Simulation summary

DFT (PBEsol) gives a neutral Te vacancy (3-fold site) in a sheet of Te2Se (supercell of 48 atoms) (remark: doubtful) an ionization potential of 5.48 eV.

optB88-vdW predicts that the (110) face of ordered HgSe0.5Te0.5 (Pmn2_1, No. 31) (film thickness 4.0 Å) has an ionization potential of 5.24 eV.

DFT (r2SCAN) predicts that the (001) surface of PbSn2S2Se (Cmc21) (8.8 Å film) has an ionization potential of 4.80 eV.

hybrid DFT (HSE06) predicts that the (11-20) face of CaCdPH (P6_3mc, No. 186) (film thickness 8.4 Å) has an ionization potential of 4.74 eV.

r²SCAN+rVV10 gives a 2D sheet of YHBrI (P6_3mc, No. 186) (1-layer slab) (remark: doubtful) an ionization potential of 6.40 eV.

HSEsol predicts that the (010) face of ordered AgCl0.5Br0.5 (Fmm2, No. 42) (film thickness 17.7 Å) has an ionization potential of 6.99 eV.

HSEsol gives the (11-20) surface of YTlSeTe (P-6m2) (4.2 Å film) an ionization potential of 5.90 eV.

HSE12 gives the (001) face of cobalt phosphoselenide (Pbca, No. 61) (film thickness 11.1 Å) an ionization potential of 5.51 eV.

hybrid DFT (HSE06) gives the (11-20) face of BeCdHgS3 (P3m1, No. 156) (film thickness 3.9 Å) an ionization potential of 6.71 eV.

DFT (r2SCAN) predicts that the (100) face of uranium oxysulfide (P4/nmm, No. 129) (film thickness 5.6 Å) has an ionization potential of 4.63 eV.

DFT (r2SCAN) gives the (110) face of tin selenide (I4/m, No. 87) (film thickness 12.1 Å) an ionization potential of 5.40 eV. Experiment gives SnSe (orthorhombic (GeS-type, Pnma)) an ionisation energy of 4.92 eV ((100) face, XPS secondary cut-off).

hybrid DFT (HSE06) gives the (010) face of SrH2PbO2Br2 (Cm, No. 8) (film thickness 10.1 Å) an ionization potential of 6.24 eV.

hybrid DFT (HSE06) gives Cl incorporated on the S sublattice (next to 1 Re and 2 W) in a sheet of TaWReS6 (1 out of 30) (remark: doubtful) an ionization potential of 5.61 eV.

DFT (PBEsol) gives the (010) surface of MgTe2 (Pnnm) (17.6 Å film) an ionization potential of 4.74 eV.

DFT (r2SCAN) gives the (001) face of tin monosulfide (P4/nmm, No. 129) (film thickness 5.7 Å) an ionization potential of 4.74 eV. In the lab, SnS (Pnma) shows an ionisation energy of 4.71 eV (single crystal, 300 K, XPS).

hybrid DFT (HSE06) gives a (111)-oriented film of Sr2Rh (thickness ≈ 8 Å, Na substituted for the outermost Sr) (remark: doubtful: the k-mesh, or the interpolation on it, may be too coarse) an ionization potential of 3.13 eV.

DFT (r2SCAN) gives the (100) surface of Cs2AgCuBr6 (I4/mmm) (11.1 Å film) an ionization potential of 6.35 eV.

hybrid DFT (HSE06) predicts that a (100) film of Sr2In2O5 (about 14 Å thick (on the ordered crystal's own axes), with Ba for the outermost Sr) has an ionization potential of 4.08 eV.

DFT (PBEsol) predicts that the (10-11) face of SrAg2Te2 (P-3m1, No. 164) (film thickness 3.5 Å) has an ionization potential of 4.08 eV.

DFT (LDA) gives a neutral S vacancy in a sheet of AlSCl (supercell of 36 atoms) (remark: doubtful) an ionization potential of 7.53 eV.

DFT (r2SCAN) predicts that the (11-20) face of ordered CdS0.6Te0.4 (R3m, No. 160) (film thickness 4.3 Å) has an ionization potential of 5.92 eV.

rMS-RPBEl predicts that a sheet of Ni2Se3S has an ionization potential of 4.93 eV.

r²SCAN+SOC gives the (11-20) face of ScCuSe2 (P3m1, No. 156) (film thickness 11.7 Å) an ionization potential of 5.05 eV.

EV93 predicts that the (100) surface of Rb2NiS2 (Immm) (10.3 Å film) has an ionization potential of 1.82 eV.

DFT (LDA) predicts that the (100) face of ordered CdS0.4Se0.6 (C2, No. 5) (film thickness 9.5 Å) has an ionization potential of 5.70 eV.

DFT (LDA) gives the (11-20) face of InAl4AsSb4 (R3m, No. 160) (film thickness 4.3 Å) an ionization potential of 5.37 eV.

hybrid DFT (HSE06) predicts that the (010) surface of Be2ZnSe3 (Cc) (5.6 Å film) has an ionization potential of 6.45 eV.

r²SCAN+D3(BJ) gives a 2D sheet of 3R-indium monoselenide (2 monolayers) an ionization potential of 5.90 eV.

DFT (LDA) predicts that a (010)-oriented film of ordered GaP0.5As0.5 (approximately 14 Å in thickness, {11-20}-oriented in the parent hexagonal frame, nitrogen in place of the outermost arsenic) has an ionization potential of 4.65 eV.

hybrid DFT (HSE06) predicts that Fe incorporated on the Mo sublattice (site 2 of 4) in a sheet of TiMo4S8Se2 (1 out of 8) (remark: doubtful) has an ionization potential of 5.45 eV.

HISS predicts that the (010) surface of Mg2Cd2STe3 (Cm) (11.1 Å film) has an ionization potential of 6.39 eV.

HSEsol gives a (010)-oriented film of Cu2SiS3 (approximately 11 Å thick, indexed in the ordered unit cell, with Se on the outermost S sites) an ionization potential of 5.10 eV.